Simulation summary

When Ga2 La1 Lu1 Zr1 in F222, orthorhombic is calculated with vdW-DF-C09, the theoretical energy gap is 0.00 eV.

We ran PET-OMat-S+D3(BJ) (machine-learned potential) on Ba1 Se3 in P4/mbm, tetragonal and found that its bulk modulus K is 45 GPa.

In the lab, unstrained RuAl (Pm-3m) shows a volume of 13.39 Å³/atom (diffraction). When B2 RuAl in Pm-3m (+0.5% biaxial strain in the (110) plane) is calculated with vdW-DF-cx, the atomic volume is 13.5 Å^3/atom.

When Ni1 Si2 Y2 Zn1 in Pmm2, orthorhombic is calculated with DFT-r2SCAN, the density of states within about 0.2 eV of the Fermi energy is 0.527 states/eV per atom, the intraband plasma frequency ωp (isotropic average) is 3.849 eV and the product of resistivity and electron mean free path, averaged over directions is 15.94 10⁻¹⁶ Ω m².